DFT results

Q: What does rMGGAC give for a Cs substitutional on Ba (Cs_{Ba}) in BaC2 in C2/c, no. 15 (x_Cs = 25%)?
A: The calculated widest gap near the Fermi level is 2.743 eV and the calculated gap between filled and empty levels is 0.000 eV.

Q: What does HSE12 give for a neutral Y self-interstitial (Y_{i}) in AlY3O6 in R-3, no. 148 (calculated in a cell of 40 atoms)?
A: The calculated widest gap near the Fermi level is 4.395 eV, the calculated gap between filled and empty levels is 1.272 eV, the net spin moment of the cell is 1 μB and the largest spin moment on one atom is 0.076 μB.

Q: What does HISS give for a neutral In vacancy (V_{In}) in In2Sc3YN6 in P-3m1, no. 164 (calculated in a cell of 36 atoms)?
A: The calculated widest gap near the Fermi level is 2.089 eV, the calculated gap between filled and empty levels is 0.000 eV and the largest spin moment on one atom is 0.573 μB.

Q: What does HSE06 give for Sn2CaBr6 in C2/m, no. 12?
A: The calculated widest gap near the Fermi level is 3.142 eV and the calculated gap between filled and empty levels is 3.142 eV.

Task: estimate the LDA result for a neutral Ti vacancy (V_{Ti}) (site 1 of 2) in Ti2ZrGeO8 in Cmm2, no. 35 (calculated in a cell of 48 atoms).
Answer: calculated widest gap near the Fermi level 1.879 eV and calculated gap between filled and empty levels 0.000 eV

Q: What does AM05 give for a neutral S vacancy (V_{S}) (site 1 of 2) in In2S3 in Fddd, no. 70 (calculated in a cell of 40 atoms)?
A: The calculated widest gap near the Fermi level is 0.796 eV and the calculated gap between filled and empty levels is 0.000 eV.
Experiment gives undoped In2S3 (I41/amd) a band gap of 2.12 eV (powder, optical characterisation).

Task: estimate the HSE12s+SOC result for In3AlAs2Sb2 in Amm2.
Answer: calculated widest gap near the Fermi level 0.302 eV and calculated gap between filled and empty levels 0.302 eV

Task: estimate the HSE06 result for Mn2Sc2O7 in Fd-3m, no. 227.
Answer: calculated widest gap near the Fermi level 2.950 eV, calculated gap between filled and empty levels 2.950 eV and largest spin moment on one atom 2.786 μB

Task: estimate the HSE06 result for Ag5InF8 in I-4.
Answer: calculated widest gap near the Fermi level 1.866 eV and calculated gap between filled and empty levels 1.866 eV

Q: What does r2SCAN0 give for Hg2BeTe3 in P3m1, no. 156 (remark: doubtful)?
A: The calculated widest gap near the Fermi level is 1.269 eV.

Task: estimate the HSE06 result for AlPt2Hf2Sb in Fdd2, no. 43.
Answer: calculated widest gap near the Fermi level 1.349 eV and calculated gap between filled and empty levels 1.349 eV

Task: estimate the r2SCAN+rVV10 result for a neutral Sb vacancy (site 1 of 2) in Sb2SnSe5 in P1 (32-atom cell).
Answer: calculated widest gap near the Fermi level 0.961 eV and calculated gap between filled and empty levels 0.575 eV

Task: estimate the RS-DDH result for CuBC4N4 in P-43m, no. 215.
Answer: calculated widest gap near the Fermi level 6.183 eV and calculated gap between filled and empty levels 6.183 eV

Q: What does HSE06 give for Mn substituting for Ni in wolframite-type NiMoO4 in P2/c (1 in 4) (remark: not the ground state)?
A: The calculated widest gap near the Fermi level is 2.269 eV, the calculated gap between filled and empty levels is 2.269 eV, the net spin moment of the cell is 11 μB and the largest spin moment on one atom is 4.289 μB.
As measured, undoped NiMoO4 (P2/c) has a band gap of 1.7 eV (polycrystal, 295 K, optical reflectance edge).

Q: What does HSE06 give for S substituting for O (site 2 of 3) in PbTiO3 in C2/c (1 in 24)?
A: The calculated widest gap near the Fermi level is 3.803 eV and the calculated gap between filled and empty levels is 3.803 eV.

Task: estimate the evGW0@r2SCAN result for a Ga substitutional on Al (Ga_{Al}) in rhombohedral AlBiO3 (substituted fraction x = 1/8).
Answer: calculated widest gap near the Fermi level 4.059 eV and calculated gap between filled and empty levels 4.059 eV

Task: estimate the GGA-PBEsol result for a neutral Te vacancy (V_{Te}) (next to 4 Cd) in Cd3PbSe2Te2 in Pm, no. 6 (calculated in a cell of 32 atoms).
Answer: calculated widest gap near the Fermi level 0.839 eV and calculated gap between filled and empty levels 0.839 eV

Q: What does HSE06 give for AlGa3As2Sb2 in Pm, no. 6?
A: The calculated widest gap near the Fermi level is 0.412 eV and the calculated gap between filled and empty levels is 0.412 eV.

Q: What does DD-RSH-CAM give for a neutral K vacancy in KTaO3 in C2/m (30-atom cell) (remark: doubtful)?
A: The calculated widest gap near the Fermi level is 5.062 eV.
When undoped KTaO3 (Pm-3m) is measured, the band gap is 3.4 eV.

Q: What does HSE06 give for Re substituting for Mg in MgSiO3 post-perovskite in Cmcm (25% Re)?
A: The calculated widest gap near the Fermi level is 2.467 eV, the calculated gap between filled and empty levels is 2.467 eV and the net spin moment of the cell is 1 μB.
In the lab, undoped MgSiO3 (enstatite, Pbca) shows a band gap of 8.8 eV (300 K, normal-incidence specular reflectance).

Q: What does HSE12s give for 2H-MoS2 in P63/mmc?
A: The calculated widest gap near the Fermi level is 1.380 eV and the calculated gap between filled and empty levels is 1.380 eV.

Q: What does HSE06 give for Ca substituting for Mg in MgCu2SiS4 in Pmn21 (1 in 4)?
A: The calculated widest gap near the Fermi level is 3.085 eV and the calculated gap between filled and empty levels is 3.085 eV.
When undoped MgCu2SiS4 (Pmn21) is measured, the band gap is 3.2 eV (powder, UV/Vis/NIR diffuse reflectance).

Task: estimate the r2SCAN+D3(BJ)-ATM result for a neutral Te vacancy (V_{Te}) (next to 4 Cd) in ZnCd2Mg2Te5 in I-4m2, no. 119 (calculated in a cell of 50 atoms).
Answer: calculated widest gap near the Fermi level 1.824 eV and calculated gap between filled and empty levels 1.824 eV

Task: estimate the AK13 result for an Ag substitutional on Pb (Ag_{Pb}) (site 4 of 4) in Sn2Pb4SeTe5 in P3m1, no. 156 (substituted fraction x = 1/12).
Answer: calculated widest gap near the Fermi level 1.285 eV and calculated gap between filled and empty levels 0.000 eV